simple cubic As by PBE+D3(BJ) → v_L (polycrystal) 4.726 km s⁻¹, isotropic aggregate V_S 2.576 km s⁻¹, Debye temperature from elastic constants 317.9 K [experiment: As (R-3m): Debye temperature = 282 K (calorimetric, limit T to 0 K)]
cubic FeCo (space group Pm-3m, #221), lattice parameters set to BeCo values by DFT-PBE → v_L (polycrystal) 8.187 km s⁻¹, isotropic aggregate V_S 3.777 km s⁻¹, Debye temperature from elastic constants 616.0 K
rhombohedral RhAl (space group R-3m, #166) by DFT (r2SCAN) → v_L (polycrystal) 6.112 km s⁻¹, isotropic aggregate V_S 3.119 km s⁻¹, Debye temperature from elastic constants 432.9 K
cubic CsBiO3 (space group Pm-3m, #221) by PET-OMat-S (machine-learned potential) → v_L (polycrystal) 4.614 km s⁻¹, isotropic aggregate V_S 2.788 km s⁻¹, Debye temperature from elastic constants 354.9 K
cubic Sr2GaVO6 (space group Fm-3m, #225) by CHGNet 0.3.0 (machine-learned potential) → v_L (polycrystal) 6.363 km s⁻¹, isotropic aggregate V_S 3.377 km s⁻¹, Debye temperature from elastic constants 492.9 K
antiperovskite Sr3PbO by DFT-PBEsol → v_L (polycrystal) 4.004 km s⁻¹, isotropic aggregate V_S 2.493 km s⁻¹, Debye temperature from elastic constants 272.9 K
Mg (space group Fm-3m) by PET-OMAD-S (machine-learned potential) → v_L (polycrystal) 5.928 km s⁻¹, isotropic aggregate V_S 3.047 km s⁻¹, Debye temperature from elastic constants 359.7 K [experiment: Mg (P63/mmc): longitudinal speed of sound = 5823 m/s (293 K), transverse speed of sound = 3163 m/s (293 K), Debye temperature = 318 K (mean value)]
spinel MgIn2O4 (space group Fd-3m, #227) by PET-MAD-S 1.6 (machine-learned potential) → v_L (polycrystal) 6.284 km s⁻¹, isotropic aggregate V_S 3.251 km s⁻¹, Debye temperature from elastic constants 463.8 K
inverse perovskite Ba3PbO (space group Pm-3m, #221) by vdW-DF-cx → v_L (polycrystal) 3.459 km s⁻¹, isotropic aggregate V_S 2.066 km s⁻¹, Debye temperature from elastic constants 214.0 K
face-centered cubic Ru by GFN1-xTB (tight binding) → v_L (polycrystal) 5.904 km s⁻¹, isotropic aggregate V_S 3.560 km s⁻¹, Debye temperature from elastic constants 485.8 K [experiment: Ru (A3, P63/mmc): Debye temperature = 580 K; Ru (hcp, P63/mmc): longitudinal speed of sound = 6530 m/s (293 K), transverse speed of sound = 3740 m/s]
CsCl-type IrGa, lattice parameters set to IrAl values by DFT-PBE (remark: doubtful: differences from other cells or methods may come from unequal k-meshes, smearings or other settings) → v_L (polycrystal) 4.720 km s⁻¹, isotropic aggregate V_S 2.017 km s⁻¹, Debye temperature from elastic constants 283.5 K
cubic Ru2FeTa (space group Fm-3m, #225) by PET-OMat-S (machine-learned potential) → v_L (polycrystal) 5.267 km s⁻¹, isotropic aggregate V_S 2.663 km s⁻¹, Debye temperature from elastic constants 362.7 K
3C-SiC by PBE+D3 → v_L (polycrystal) 12.14 km s⁻¹, isotropic aggregate V_S 7.712 km s⁻¹, Debye temperature from elastic constants 1157 K [experiment: longitudinal speed of sound = 11.2 km/s (cubic), Debye temperature = 1200 K (3C, 300 K); SiC (phase not stated): transverse speed of sound = 7.3 km/s]
antifluorite Mg2Sn by DFT-PBEsol → v_L (polycrystal) 4.753 km s⁻¹, isotropic aggregate V_S 2.791 km s⁻¹, Debye temperature from elastic constants 313.1 K [experiment: Debye temperature = 340 K (from elastic constants, from measured elastic constants)]
HfZn (space group Pm-3m) by DFT-PBEsol → v_L (polycrystal) 4.105 km s⁻¹, isotropic aggregate V_S 2.107 km s⁻¹, Debye temperature from elastic constants 271.9 K
zinc blende GaBi (space group F-43m, #216) by PET-OMAD-S (machine-learned potential) → v_L (polycrystal) 2.848 km s⁻¹, isotropic aggregate V_S 1.439 km s⁻¹, Debye temperature from elastic constants 151.8 K
cubic CoNiAl (space group F-43m, #216) by SevenNet-l3i5 (machine-learned potential) → v_L (polycrystal) 5.474 km s⁻¹, isotropic aggregate V_S 2.205 km s⁻¹, Debye temperature from elastic constants 313.2 K
antifluorite Be2C by PET-MAD-S 1.6 (machine-learned potential) → v_L (polycrystal) 13.86 km s⁻¹, isotropic aggregate V_S 9.488 km s⁻¹, Debye temperature from elastic constants 1628 K
gamma-CuI by MACE-MPA-0 (machine-learned potential) → v_L (polycrystal) 3.175 km s⁻¹, isotropic aggregate V_S 1.566 km s⁻¹, Debye temperature from elastic constants 172.1 K [experiment: longitudinal speed of sound = 2.797 km/s (zincblende, single crystal, 300 K, Hill average of single-crystal constants, ultrasonic pulse), Debye temperature = 181 K (zincblende)]
half-Heusler ScPdSb by PET-OMAD-S (machine-learned potential) → v_L (polycrystal) 4.687 km s⁻¹, isotropic aggregate V_S 2.462 km s⁻¹, Debye temperature from elastic constants 298.2 K
cubic Ti3LaB (space group Pm-3m, #221) by MACE-MPA-0 (machine-learned potential) → v_L (polycrystal) 4.026 km s⁻¹, isotropic aggregate V_S 1.789 km s⁻¹, Debye temperature from elastic constants 225.7 K
cubic Ru2FeV (space group Fm-3m, #225) by PET-OMat-S (machine-learned potential) → v_L (polycrystal) 5.932 km s⁻¹, isotropic aggregate V_S 3.180 km s⁻¹, Debye temperature from elastic constants 444.8 K
cubic Rh (space group Fd-3m, #227) by PET-OMat-S (machine-learned potential) → v_L (polycrystal) 5.223 km s⁻¹, isotropic aggregate V_S 2.517 km s⁻¹, Debye temperature from elastic constants 341.4 K [experiment: Rh (Fm-3m): longitudinal speed of sound = 6 km/s (polycrystal), transverse speed of sound = 3470 m/s, Debye temperature = 528.6 K (polycrystal, calorimetric, adiabatic calorimetry at 1.4-4.2 K)]
cubic Ru3RhN (space group Pm-3m, #221) by PET-OMat-S (machine-learned potential) → v_L (polycrystal) 6.535 km s⁻¹, isotropic aggregate V_S 3.642 km s⁻¹, Debye temperature from elastic constants 517.5 K